DFT results

- indium antimonide, (110)-oriented slab, about 9 Å thick, with As for the outermost Sb: DFT-PBEsol ionization energy 4.72 eV
- In4AlP5 (space group R3m), (11-20) slab, 8.2 Å film: LAK ionization energy 5.73 eV
- Ge2SSe (space group Pmc21), two-dimensional (2D) nanosheet, 2 layers: DFT-HSE06 (remark: doubtful: the step to a band edge, which was taken from another method's bands, may not hold here) ionization energy 5.08 eV [expt.: Ge2SSe (alloy, Pnma): ionisation energy = 5.6 eV (XPS)]
- γ-In2S3 (space group P-3m1), sheet, 3 layers: PBE+D3(BJ) ionization energy 6.67 eV
- InAlN2 (space group Cm), (010) slab, 5.0 Å film: HSE06@PBE ionization energy 5.96 eV
- W3S5Te, sheet: HSE06@PBE (remark: doubtful) ionization energy 5.24 eV
- gallium telluride (space group R3m), two-dimensional (2D) nanosheet, 1 layer: DFT (LDA) ionization energy 5.52 eV [expt.: GaTe (C2/m): ionisation energy = 4.95 eV]
- Bi5SbTe9, neutral Te vacancy (site 7 of 9) in a sheet, 30-atom cell: DFT-PBEsol (remark: doubtful) ionization energy 4.86 eV
- wurtzite mercury sulfide (space group P63mc), (10-10) slab, 7.2 Å film: DFT-r2SCAN ionization energy 5.74 eV [expt.: HgS (phase not stated): ionisation energy = 5.9 eV (photoelectric threshold)]
- GaAlB2N4 (space group Cm), (010) slab, 7.1 Å film: HSE06@PBE (remark: doubtful: differences from other cells or methods may come from unequal k-meshes, smearings or other settings) ionization energy 6.16 eV
- Pt4Se5S3, two-dimensional (2D) nanosheet: DFT-PBE (remark: doubtful) ionization energy 5.80 eV
- low cristobalite (silica), (100) slab, 4.9 Å film: HSE06@PBE ionization energy 9.91 eV [expt.: SiO2 (amorphous): ionisation energy = 9.4 eV]
- Pb3SSeTe (space group P3m1), (11-20) slab, 4.4 Å film: DFT-PBE ionization energy 4.83 eV
- zinc-blende boron phosphide, (110) slab, 11.3 Å film: DFT-HSE06 ionization energy 6.03 eV
- zinc-blende InP (space group F-43m), (110) surface, 4.2 Å film: DFT-PBEsol ionization energy 5.44 eV [expt.: ionisation energy = 5.69 eV ((110) face, photoelectric threshold)]
- Pb4SnSe5 (space group R-3m), (010) surface, 4.3 Å film: LAK ionization energy 4.68 eV